DFT results

rhombohedral Ba₄VO₆ (space group R-3c) by PBE+U → E_form -2.88 eV per atom
PbZrO3 (space group Amm2), +1.5% uniaxial strain along [010] by PBEsol → lowest optical-branch frequency at the BZ center (negative for an imaginary mode) -70.66 1/cm
tetragonal ZrWN (space group P4/nmm) by r²SCAN → volume 14.5 A^3/atom
tetragonal TiCoAgAl (space group P4mm), under biaxial strain of -1.2% in the (001) plane by PBE → volume 14.5 A^3/atom
rhombohedral ScAlIn₂O₆ (space group R3) by PBEsol0 → calculated band gap 4.84 eV
rhombohedral ZrSi₃O₈ (space group R3m) by PBE → lattice parameter a 5.468 angstrom, c-axis length 28.10 angstrom, ρ_calc 2.077 g/cm³, mean distance to the closest neighbouring atom 1.648 angstrom, shortest Si–neighbor distance in the first coordination shell 1.607 angstrom, d_max from Si to its first coordination shell 1.656 angstrom
trigonal Tl₂LiInCl₆ (space group P-3m1) by LDA → volume 23.6 A^3/atom
monoclinic Pb₆SSe₂Te₃ (space group C2/m), +3.6% (001) biaxial strain, out-of-plane dimension fixed by GFN1-xTB (tight binding) → elastic strain energy 44.05 meV per atom, average in-plane stress (tensile positive) 6.667 GPa
NiMn (space group R-3m) by PBEsol (remark: doubtful) → electronic DOS in a window of about ±0.2 eV centered on the Fermi energy 1.660 states/eV per atom, avg. Fermi velocity v_F 2.787 10⁵ m/s
trigonal K₃NaW₂O₆ (space group P-3) by optB88-vdW (remark: doubtful: it includes the strain energy of another functional's geometry) → E_form -2.00 eV per atom
trigonal RhCo (space group P3m1) by PET-OMat-S (machine-learned potential) (remark: not the ground state; without LO-TO splitting) → ω_max(Γ) 267 1/cm
hexagonal boron nitride by GW (G₀W₀@PBEsol) → calculated minimum direct band gap 5.121 eV [observed: BN (hexagonal (layered), P63/mmc): smallest direct gap 6.42 eV (film, 300 K, photocurrent excitation spectroscopy)]